Calculations on 1T-SnSe2 (P-3m1) with PBE+D3(BJ) yield a lattice parameter a of 3.841 Å, a c-axis length of 6.008 Å, a mass density of 5.984 g/cm3, an avg. NN distance rNN of 2.731 Å, a shortest Sn–X distance (X in the first shell) of 2.731 Å and a longest Sn–X distance (X = first-shell neighbor) of 2.731 Å. When it is measured, a = 3.811, c = 6.137 Å (powder X-ray diffraction) and the density is 6.01 g/cm³ (trigonal). With PBE+D3(BJ), we obtain for Mo1 S2 Se2 W1 (#156) (under biaxial strain of +4.5% in the (0001) plane) a lattice parameter a of 3.358 Å, a c-axis length of 12.21 Å, a mass density of 6.986 g/cm3, an avg. NN distance rNN of 2.481 Å, a shortest Se–X distance (X in the first shell) of 2.555 Å and a longest Se–X distance (X = first-shell neighbor) of 2.560 Å. With PBEsol, we obtain for Pd1 Pt3 Si4 (#38) ([010] axis strained uniaxially by +1%) a lattice parameter a of 3.386 Å, a lattice parameter b of 6.827 Å, a c-axis length of 9.887 Å, a mass density of 11.68 g/cm3, an avg. NN distance rNN of 2.429 Å and a shortest Pd–X distance (X in the first shell) of 2.436 Å. Calculations on Bi4O4Cl3Br (Amm2) with PBE+D3(BJ) yield a lattice parameter a of 3.914 Å, a lattice parameter b of 7.827 Å, a c-axis length of 15.07 Å, a mass density of 7.812 g/cm3, an avg. NN distance rNN of 2.581 Å and a shortest Cl–X distance (X in the first shell) of 3.047 Å. With PBEsol, we obtain for Cd2Hg3Se2Te3 (Imm2) (+3% biaxial strain in the (001) plane) a lattice parameter a of 4.644 Å, a lattice parameter b of 4.644 Å, a c-axis length of 30.14 Å, a mass density of 6.984 g/cm3, an avg. NN distance rNN of 2.744 Å and a shortest Se–X distance (X in the first shell) of 2.686 Å. Calculations on N3 Nb2 Ta1 (#155) (under biaxial strain of -1% in the (0001) plane) with PBEsol yield a lattice parameter a of 5.026 Å, a c-axis length of 8.620 Å, a mass density of 10.80 g/cm3, an avg. NN distance rNN of 2.203 Å, a shortest Nb–X distance (X in the first shell) of 2.205 Å and a longest Nb–X distance (X = first-shell neighbor) of 2.214 Å. Calculations on Mn3 O6 W1 (#2) with PBE+U yield a lattice parameter a of 6.296 Å, a lattice parameter b of 6.304 Å and a c-axis length of 6.312 Å. With PBE, we obtain for AuBiSeTe (P3m1) (at 2 GPa) a lattice parameter a of 4.376 Å, a c-axis length of 7.471 Å, a mass density of 8.209 g/cm3, an avg. NN distance rNN of 2.775 Å and a mean first-shell distance at the Bi site of 2.898 Å. Calculations on PbCdS2 (Cm) (-1.5% uniaxial strain along [001]) with PBE yield a lattice parameter a of 21.17 Å, a lattice parameter b of 4.090 Å, a c-axis length of 6.942 Å, a mass density of 6.728 g/cm3, an avg. NN distance rNN of 2.796 Å and a shortest Pb–X distance (X in the first shell) of 2.907 Å. With PBEsol, we obtain for a 2D slab of S1 Se7 Sn2 Zr2 (+2.4% in-plane uniaxial strain perpendicular to the shortest lattice vector) a lattice parameter a of 7.345 Å, a lattice parameter b of 13.62 Å, an avg. NN distance rNN of 2.639 Å, a thickness excluding van der Waals radii of 3.215 Å, a shortest S–X distance (X in the first shell) of 2.538 Å and a longest S–X distance (X = first-shell neighbor) of 2.592 Å. With r2SCAN+rVV10, we obtain for B3 Ga1 P4 (#44) (3 GPa) a lattice parameter a of 3.326 Å, a lattice parameter b of 13.42 Å, a c-axis length of 5.884 Å, a mass density of 2.860 g/cm3, an avg. NN distance rNN of 1.897 Å and a mean first-shell distance at the P site of 1.897 Å. With PBE, we obtain for Al1 Ga5 Sb6 (#21) (under biaxial strain of -3% in the (001) plane) a lattice parameter a of 6.033 Å, a lattice parameter b of 18.09 Å, a c-axis length of 6.376 Å, a mass density of 5.278 g/cm3, an avg. NN distance rNN of 2.661 Å and a shortest Al–X distance (X in the first shell) of 2.667 Å. With r²SCAN, we obtain for Ba2 Nb1 O6 Sc1 (#123) (under biaxial strain of +1.6% in the (001) plane) a lattice parameter a of 4.182 Å, a c-axis length of 8.227 Å, a mass density of 5.869 g/cm3, an avg. NN distance rNN of 2.188 Å, a shortest Sc–X distance (X in the first shell) of 2.091 Å and a longest Sc–X distance (X = first-shell neighbor) of 2.187 Å. Calculations on O5 Ta1 V1 (#12) with PBE yield a lattice parameter a of 8.150 Å, a lattice parameter b of 6.537 Å, a c-axis length of 8.704 Å, a mass density of 4.512 g/cm3, an avg. NN distance rNN of 1.782 Å and an angle β between the conventional lattice vectors a and c of 98.08 degrees. With PBE, we obtain for Pb2 S3 Sn1 (#139) ([001] axis strained uniaxially by +0.75%) a lattice parameter a of 4.213 Å, a c-axis length of 18.01 Å, a mass density of 6.538 g/cm3, an avg. NN distance rNN of 2.959 Å, a shortest S–X distance (X in the first shell) of 2.940 Å and a longest S–X distance (X = first-shell neighbor) of 3.083 Å. With PBEsol, we obtain for A15 Mo3Pt (Pm-3n) (-1.6% uniaxial strain along [111]) a lattice parameter a of 4.954 Å, a mass density of 13.20 g/cm3, an avg. NN distance rNN of 2.549 Å, a shortest Mo–X distance (X in the first shell) of 2.477 Å, a longest Mo–X distance (X = first-shell neighbor) of 3.089 Å and a mean transverse normal strain of 0.677 %. Experiment gives unstrained Mo3Pt (A15, Pm-3n) a = 4.989 Å.